Calculations on ordered TiSi$_{0.875}$Ge$_{0.125}$ (space group P2/m) (+2.4% strain applied along the [100] axis) with GGA-PBE yield a volume of 15.0 Å³ per atom.

Calculations on TiSi$_2$O$_6$ (space group C2) (ε = -3.6% along [010], all other strain components zero) with GGA-PBE yield a mean distance to the nearest neighbour of 1.653 Å, a shortest distance from Si to its first shell of neighbours of 1.631 Å and a longest distance from Si to its first shell of neighbours of 1.636 Å.

Calculations on KHgCl$_3$ (space group Pm-3m) with SevenNet-l3i5 (machine-learned potential) yield a longitudinal speed of sound in a polycrystal of 3.249 km/s, a transverse speed of sound in a polycrystal of 1.568 km/s and an elastic Debye temperature of 168.0 K.

Calculations on Sb (space group Pm-3m) with AM05 yield a Poisson's ratio (Hill average) of 0.334. Experimentally, Sb (α-As type, R-3m) has a Poisson's ratio of 0.25.

With GGA-PBE, we obtain for Pb$_2$ZrHfO$_6$ (space group Pmm2) a volume of 14.7 Å³ per atom.

Calculations on ordered Ta$_{0.2}$Nb$_{0.8}$N (space group Amm2) with PET-OMat-S (machine-learned potential) yield a volume of 11.1 Å³ per atom.

Calculations on ordered Ta$_{0.5}$Nb$_{0.5}$P (space group Pmm2) (-0.5% biaxial strain parallel to (010)) with r²SCAN yield a lattice constant a of 3.314 Å, a lattice constant b of 3.344 Å, a lattice constant c of 11.37 Å, a density of 8.855 g/cm³, a mean distance to the nearest neighbour of 2.525 Å and a shortest distance from Nb to its first shell of neighbours of 2.527 Å.

Calculations on Hg$_2$Cd$_4$Se$_3$Te$_3$ (space group P3m1) with PET-MAD-S 1.6 (machine-learned potential) yield a volume of 32.2 Å³ per atom.

With r²SCAN, we obtain for Cd$_3$BN$_3$ (space group P4/mmm) (+1% strain applied along the [100] axis) a density of states within about 0.2 eV of the Fermi level of 0.078 states/eV per atom, an energy relative to the unstrained cell of 0.664 meV/atom and a uniaxial stress, positive in tension of 1.571 GPa.

Calculations on PbTe (space group Fm-3m) with GGA-PBE yield a volume of 35.4 Å³ per atom. In the lab, it shows a volume of 33.90 Å³/atom (diffraction).

With DFT-LDA, we obtain for ZrHf2Nb2N5 (space group R3m) a density of states within about 0.2 eV of the Fermi level of 0.360 states/eV per atom.

Calculations on KBaFe$_4$As$_4$ (space group C2/m) with GGA-PBEsol yield a shortest distance from As to its first shell of neighbours of 2.293 Å and a longest distance from As to its first shell of neighbours of 2.327 Å.

With MACE-MPA-0 (machine-learned potential), we obtain for NaLaHf$_2$O$_6$ (space group P4/mmm) (remark: without LO-TO splitting) a highest zone-center phonon frequency of 789 cm⁻¹.

Calculations on Janus SnSSe (space group P3m1) with PET-OMAD-S+D3(BJ) (machine-learned potential) yield an elastic constant C44 of 15.89 GPa.

Calculations on FePdGeSi (space group P2$_1$) with PET-OMat-S (machine-learned potential) yield a bulk modulus of 124 GPa.

With GGA-PBE, we obtain for IrCuAl (space group C2/m) (at 2 GPa) a density of states within about 0.2 eV of the Fermi level of 0.526 states/eV per atom.

With GGA-PBE, we obtain for PtNiGe$_2$ (space group Pmc2$_1$) (-1.6% biaxial strain parallel to (001)) a density of states within about 0.2 eV of the Fermi level of 0.285 states/eV per atom, an energy relative to the unstrained cell of 4.223 meV/atom and a mean in-plane stress, positive in tension of -2.635 GPa.

With GGA-PBE, we obtain for Ba$_2$ZrPbO$_6$ (space group P4/mmm) (constrained to the Ba$_2$TiPbO$_6$ lattice) a computed smallest direct gap of 1.201 eV.

Calculations on Al$_3$As$_2$P (space group P3m1) with PET-MAD-S 1.6 (machine-learned potential) yield a volume of 22.1 Å³ per atom.

With GGA-PBE, we obtain for BaPbO2 (space group P4/mmm) a lowest optical phonon at the zone centre (negative if imaginary) of -235.8 cm⁻¹.

Calculations on LaB$_6$ (space group Pm-3m) with optB88-vdW yield a bulk modulus of 173 GPa. In experiments on LaB6 (Pm-3m), the bulk modulus is 164 GPa (CaB6 type).

Calculations on SnGeSi$_4$O$_{12}$ (space group C2) with GGA-PBEsol yield a mean electron effective mass of 0.74 electron masses.

Calculations on zinc-blende GaAs (space group F-43m) with MS2 yield a volume of 23.0 Å³ per atom. When it is measured, the volume is 22.59 Å³/atom (diffraction).

Calculations on CaZnO$_2$ (space group P3m1) (-1.5% biaxial strain parallel to (11-20)) with DFT-LDA yield a lattice constant a of 3.440 Å, a lattice constant c of 5.295 Å, a density of 4.135 g/cm³, a mean distance to the nearest neighbour of 1.995 Å, a shortest distance from Zn to its first shell of neighbours of 1.911 Å and a longest distance from Zn to its first shell of neighbours of 2.062 Å.

With GGA-PBEsol, we obtain for MgV$_2$O$_6$ (space group C2/m) (-1.6% strain applied along the [100] axis) (remark: doubtful) a mean electron effective mass of 2.85 electron masses.

With r²SCAN, we obtain for Sn3SiGe4 (space group P-43m) (remark: doubtful: the gap is so narrow that the bands may be crossed or inverted) a computed smallest direct gap of 0.075 eV.

With HSE06@PBE, we obtain for a 2D sheet of InS an ionization potential of 6.92 eV.

With GGA-PBE, we obtain for GaAlSb2 (space group P-4m2) (remark: doubtful) a mean electron effective mass of 0.03 electron masses.

With GGA-PBE, we obtain for KPb$_2$ (space group Fd-3m) a shear modulus (Hill average) of 6.65 GPa, a Young's modulus (Hill average) of 18.17 GPa, an elastic constant C11 of 29.14 GPa, an elastic constant C12 of 19.22 GPa, an elastic constant C44 of 8.10 GPa and a Poisson's ratio (Hill average) of 0.365.

With GGA-PBEsol, we obtain for Ce2GdO3 (space group P-3m1) a lowest optical phonon at the zone centre (negative if imaginary) of 105.5 cm⁻¹.

Calculations on ordered InP$_{0.625}$As$_{0.375}$ (space group Pm) with GGA-PBE yield a volume of 27.6 Å³ per atom.

With HSE06@PBE, we obtain for Rb2PdF6 (space group Fm-3m) (-1% biaxial strain in the (001) plane) a computed band gap of 4.45 eV.